Simulation summary

We ran HSEsol on NbIrCo2 in P4/mmm and found that its bulk modulus B is 311 GPa.
We ran r²SCAN on V2Sn in I4/mmm, No. 139 and found that its ΔHf is -0.09 eV/atom.
When ScGaAl2N4 in P-42m, No. 111 (ε_biax = +1.5% in the (001) plane, all other strains zero) is calculated with r²SCAN+rVV10, the energy difference ΔE with respect to the unstrained lattice is 6.108 meV atom⁻¹ and the mean biaxial stress (tension positive) is 5.757 GPa.
We ran DSH on gallium(II) sulfide (GaS) in Pnnm, No. 58 and found that its theoretical Eg is 3.04 eV. Measurements on GaS (P63/mmc) find a band gap of 2.55 eV (derivative of transmittance and reflectance spectra).
We ran HISS on K2Li4PSb in Pmm2, No. 25 and found that its mean atomic volume is 24.6 Å3/atom.
We ran r²SCAN+SOC on TaAu2 in P6_3/mmc, No. 194 and found that its mean atomic volume is 17.4 Å3/atom.
We ran LDA on Y2PdTe in R3m, No. 160 and found that its D(E) averaged from about 0.2 eV below to about 0.2 eV above EF is 0.419 states/eV per atom and its average band velocity magnitude at EF is 3.083 10⁵ m/s.
When BaCaHf2O6 in Imm2, No. 44 is calculated with evGW0@r²SCAN, the theoretical smallest direct gap is 6.144 eV.
We ran LDA on Ni3PdSi8 in Pm-3m, No. 221 and found that its mean atomic volume is 13.5 Å3/atom.
We ran PBEsol on CuAuSb4 in Fdd2, No. 43 and found that its bulk modulus B is 80 GPa.
When WIr2Cu in I4/mmm, No. 139 is calculated with BEEF-vdW (remark: without LO-TO splitting), the highest optical phonon frequency at Γ is 210 cm⁻¹.
When Ag2HgSnS2Te2 in Fmm2, No. 42 is calculated with PBEsol, the Hill-averaged shear modulus GH is 12.09 GPa, the Young's modulus (Voigt–Reuss–Hill average) is 33.58 GPa, the largest normal-mode wavenumber at the simulation cell's Brillouin-zone center is 284.7 cm⁻¹, the Poisson's ratio (Voigt–Reuss–Hill average) is 0.389, the isotropic aggregate VP is 3.246 km/s and the aggregate shear-wave velocity VS is 1.385 km/s.